First-principles data

- orthorhombic La2GaAl2Ge (space group No. 38): DFT-PBEsol density of states within about 0.4 eV of the Fermi level 0.520 states/eV per atom
- tetragonal Ti3RuCoCu (space group No. 99): DFT (r2SCAN) calculated band gap 0.0 eV
- Li4SrSb2 (space group R-3m), +4.5% shear strain between [1-100] and [0001]: hybrid DFT (HSE06) calculated smallest direct gap 2.037 eV, energy relative to the unstrained cell 2.933 meV/atom, shear stress 0.895 GPa
- NbPd2P2 (space group P-3m1): PBEsol+DMFT largest lasting moment of a d shell in the paramagnet 0.094 μB, largest instantaneous moment of a d shell 1.725 μB, mass enhancement of the quasiparticles 1.072
- rhombohedral Mo2NiAl3 (space group No. 166): DFT (LDA) volume 13 Å³ per atom
- tetragonal YHfNi (space group No. 129): r²SCAN-L volume 22 Å³ per atom
- tetragonal Ti2HfSb (space group No. 123): MS-PBEl density of states within about 0.2 eV of the Fermi level 1.119 states/eV per atom, mean Fermi velocity 2.477 10⁵ m/s
- Sn2Pb3Se2Te3 (space group R3m), -1.6% uniaxial strain along [1-100]: hybrid DFT (HSE06) volume 31 Å³ per atom
- orthorhombic Ga5As4Sb (space group No. 44): r²SCAN+D3(BJ)-ATM mean electron mass 0.05 electron masses
- rhombohedral MgSnTe2 (space group No. 166): hybrid DFT (HSE06) calculated band gap 0.0 eV
- tetragonal AlAs (space group No. 136): DFT (LDA) energy of formation -0.4 eV per atom [experimental value: AlAs (F-43m): formation enthalpy = -27.8 kcal/mol, or -0.603 eV/atom (298 K)]
- orthorhombic SiC (space group No. 24), under 10 GPa: non-SCC DFTB (tight binding) volume 11 Å³ per atom [experimental value: SiC (R3m) at ambient pressure: volume = 10.33 Å³/atom (diffraction)]
- orthorhombic TiMoAl4 (space group No. 38): DFT-PBEsol density of states within about 0.2 eV of the Fermi level 0.650 states/eV per atom, shear modulus (Hill average) 58.32 GPa, Young's modulus (Hill average) 152.6 GPa, Drude plasma energy (mean over directions) 3.599 eV, resistivity times mean free path, ρλ (mean over directions) 14.51 10⁻¹⁶ Ω m², Poisson's ratio (Hill average) 0.308
- Sc2GaAlN4 (space group I-4): DFT (r2SCAN) lattice constant a 4.699 Å, lattice constant c 9.161 Å, density 3.984 g/cm³, mean distance to the nearest neighbour 1.964 Å, shortest distance from Ga to its first shell of neighbours 1.978 Å, longest distance from Ga to its first shell of neighbours 1.978 Å
- tetragonal MgNiO2 (space group No. 141): DFT (LDA) (remark: not the ground state) calculated band gap 0.0 eV
- orthorhombic ScTi3N4 (space group No. 65): hybrid DFT (HSE06) volume 10 Å³ per atom